TiTaCo2 in P4/mmm by r²SCAN+rVV10 (remark: doubtful: it includes the strain energy of another functional's geometry) => E_f -0.2 eV atom⁻¹
YScN₂ in P4/mmm, -1.5% uniaxial strain along [100] by HSE06 (remark: doubtful: the step to a band edge, which was taken from another method's bands, may not hold here) => calculated VBM–CBM gap 0.9 eV
LiInS2 in Pmmm by HSE06@PBE (remark: doubtful: the step to a band edge, which was taken from another method's bands, may not hold here) => calculated minimum direct band gap 0.958 eV [experiment: LiInS2 (Pna21): band gap 3.54 eV (single crystal)]
w-boron nitride in P6₃mc, -3% biaxial strain in the (0001) plane by PBE => ε(0) 7 [experiment: unstrained BN (phase not stated): static permittivity 4 (ceramic, hot-pressed, approximate)]
Ca₆CP₂Te in P4/mmm by MACE-MPA-0 (machine-learned potential) (remark: without LO-TO splitting) => highest phonon wavenumber at q = 0 (without LO–TO splitting) 359 cm⁻¹
orthorhombic MnNiGe in Pnma, +2.4% uniaxial strain along [010] by PBE (remark: doubtful) => uniaxial stress σ (positive in tension) 2.452 GPa
SnSSe in P2/m, +3% uniaxial strain along [001] by MACE-MPA-0+D3(BJ) (machine-learned potential) => lowest optical-branch frequency at the BZ center (negative for an imaginary mode) 63.26 cm⁻¹
tantalum monophosphide in P6̄m2, on the lattice of MoP by PBEsol => average nearest-neighbor distance 2.438 Å, average Ta-site bond length (6 nearest neighbors) 2.438 Å
Ga₄Se₃S, free-standing 2D crystal, -0.5% biaxial strain in its plane by SCAN => electron affinity (EA) 3.6 eV
CuInCl4 in Cmmm, at 6 GPa by MACE-MPA-0 (machine-learned potential) => atomic volume 21 Å³/atom
A15 V₃Pt, +3% uniaxial strain along [001] by PET-OMat-S (machine-learned potential) => elastic strain energy 11.34 meV atom⁻¹, uniaxial stress σ (positive in tension) 8.581 GPa
Ba₂ZnMoO₆ in Fm3̄m, -1.5% biaxial strain in the (001) plane by PBEsol => elastic strain energy 3.793 meV atom⁻¹, direction-averaged in-plane stress σ_ip (positive for tension) -3.070 GPa
Zr5C2N3 in R-3m, +2.4% biaxial strain in the (0001) plane by PBEsol => density of states within about 0.2 eV of the Fermi energy 0.249 states/eV per atom, elastic strain energy 21.76 meV atom⁻¹, direction-averaged in-plane stress σ_ip (positive for tension) 11.62 GPa
FeTi₂S₄ in C2/m, +2% biaxial strain in the (001) plane by PBEsol => length of lattice vector a 12.48 Å, b-axis lattice constant 3.385 Å, c 5.639 Å, density 4.403 g/cm³, average nearest-neighbor distance 2.306 Å, shortest bond length from S to its first coordination sphere 2.241 Å [experiment: FeTi2S4 (C2/m): a = 12.943, b = 3.437, c = 5.953 Å (powder, on the paper's own axes); unstrained FeTi2S4 (heideite, C2/m): density 3.95 g/cm³]
Li₂NbBiO₆ in R3̄ by PBE => lowest optical-branch frequency at the BZ center (negative for an imaginary mode) 116.3 cm⁻¹
Sr₂TiSnO₆ in P4/mmm, on the lattice of Sr2PbSnO6 by PBEsol => calculated minimum direct band gap 1.744 eV
CaZnSeTe in R3m, at 3 GPa by HSE06@PBE => calculated minimum direct band gap 2.204 eV
D022 ZrAl3 in I4/mmm by PBEsol => density 4.133 g/cm³, average nearest-neighbor distance 2.780 Å, length of lattice vector a 3.931 Å, c 8.953 Å, average Al-site bond length (12 nearest neighbors) 2.912 Å [experiment: ZrAl3 (tetragonal, I4/mmm): density 4.1 g/cm³]
SrTi₂ZrO₆ in P4/mmm by PBE => density of states within about 0.2 eV of the Fermi energy 0.478 states/eV per atom
YInAl2N4 in R3m by PET-OMAD-S+D3(BJ) (machine-learned potential) => E_f -1.0 eV atom⁻¹
HfZr₂Ni₃ in Amm2, +3.6% uniaxial strain along [100], other dimensions held by PBEsol => density of states within about 0.4 eV of the Fermi energy 0.814 states/eV per atom
CsPbClI₂ in P4/mmm by MACE-MPA-0 (machine-learned potential) => atomic volume 48 Å³/atom
Sc₂SeTe₂, free-standing 2D crystal by PBEsol => E_f -1.3 eV atom⁻¹
rock-salt RbBr in Fm-3m, at 2 GPa by revTPSS => hole effective mass (harmonic mean over directions) 1.316 m0
ZrNiCu in P6̄2m by SevenNet-0 (machine-learned potential) (remark: doubtful: it relaxed to a cell whose proportions differ from the given one's by over 8%) => E_f -0.3 eV atom⁻¹
NiCoSi2 in P4/mmm by r²SCAN (remark: doubtful: it includes the strain energy of another functional's geometry) => E_f -0.3 eV atom⁻¹
Ag₃In₃Sb₂ in Pmm2 by MACE-MPA-0 (machine-learned potential) (remark: without LO-TO splitting) => highest phonon wavenumber at q = 0 (without LO–TO splitting) 147 cm⁻¹
CaCdF₂I₂ in R3̄m by PBEsol+D3 => calculated minimum direct band gap 2.720 eV
anatase titanium(IV) oxide in I4₁/amd, -2% biaxial strain in the (110) plane by RPBE => elastic strain energy 6.243 meV atom⁻¹, direction-averaged in-plane stress σ_ip (positive for tension) -4.172 GPa
GeSi₃O₈ in P3 by HSE06 => calculated VBM–CBM gap 6.7 eV
AgScBi2O7 in I-4m2, at 2.5 GPa by SevenNet-l3i5 (machine-learned potential) => atomic volume 15 Å³/atom
Mo₂NbN₃ in P3̄m1 by PET-MAD-S 1.6 (machine-learned potential) => lowest optical-branch frequency at the BZ center (negative for an imaginary mode) -134.9 cm⁻¹